Computed values

formula & space group & method & remark & highest zone-center phonon [cm-1] & experimental value \\
\hline
Ag$_{2}$TeCl$_{6}$ & R$\bar{3}$ & r2SCAN+rVV10 & without LO-TO splitting & 277 & - \\
PuB$_{6}$ & Pm$\bar{3}$m & r2SCAN & without LO-TO splitting & 1312 & - \\
ErCo(CN)$_{6}$ & P6$_{3}$/mmc & r2SCAN & without LO-TO splitting & 2267 & - \\
SrLaMnTaO$_{6}$ & Pc & r2SCAN+U & without LO-TO splitting & 758 & - \\
InGaSeS2 & Cmc21 & r2SCAN+rVV10 & without LO-TO splitting & 385 & - \\
β-Sn & I41/amd & r2SCAN & without LO-TO splitting & 123 & highest zone-centre phonon 125.1 cm⁻¹ (beta-Sn, body-centred tetragonal, 300 K, Raman scattering) \\
LaAs$_{2}$P$_{3}$ & P2$_{1}$/m & r2SCAN & without LO-TO splitting & 469 & - \\
ScAuGe & P63mc & r2SCAN & without LO-TO splitting & 255 & - \\
PrPdZn & P$\bar{6}$2m & r2SCAN & without LO-TO splitting & 160 & - \\
Bi$_{2}$Se$_{3}$ & P2$_{1}$/m & r2SCAN+rVV10 & without LO-TO splitting & 178 & Bi2Se3 (rhombohedral, R-3m): highest zone-centre phonon 174 cm⁻¹ (Raman spectroscopy) \\
Mg$_{6}$NiO$_{8}$ & Fm$\bar{3}$m & r2SCAN+U & without LO-TO splitting & 592 & - \\
Gd$_{5}$Pt$_{3}$ & P6$_{3}$/mcm & r2SCAN & has imaginary modes; without LO-TO splitting & 155 & - \\
pyroxene-type BiGaO$_{3}$ & - & r2SCAN & without LO-TO splitting & 738 & - \\
K$_{3}$GaS$_{3}$ & P2$_{1}$/c & r2SCAN+rVV10 & without LO-TO splitting & 370 & - \\
Ca$_{2}$Al$_{3}$O$_{5}$(OH)$_{3}$ & Cmce & r2SCAN & without LO-TO splitting & 3816 & - \\
Sr3Co(CN)3 & P63/m & r2SCAN & without LO-TO splitting & 1780 & - \\
λ-NdBO$_{3}$ & - & r2SCAN & without LO-TO splitting & 1401 & - \\
Nd$_{3}$GaO$_{6}$ & Cmc2$_{1}$ & r2SCAN & without LO-TO splitting & 652 & - \\
Ba$_{2}$PdZrO$_{6}$ & Fm$\bar{3}$m & r2SCAN & without LO-TO splitting & 749 & - \\
Sr(OH)Cl·4H$_{2}$O & P$\bar{1}$ & r2SCAN+rVV10 & without LO-TO splitting & 3714 & - \\
BaGd2PdO5 & P4/mbm & r2SCAN & without LO-TO splitting & 697 & - \\
Sc$_{2}$TiVO$_{6}$ & R3 & r2SCAN+U & without LO-TO splitting & 640 & - \\
NiSO$_{4}$ & Pmn2$_{1}$ & r2SCAN+U & without LO-TO splitting & 1230 & - \\
Ag$_{2}$MnF$_{8}$ & C2/m & r2SCAN+U & has imaginary modes; without LO-TO splitting & 587 & - \\